C8H8INO4S (P-1): theory against experiment

Volume
- calculated, r2SCAN+rVV10: 11.08 Å³/atom
- expt.: 11.80 Å³/atom (296 K, diffraction)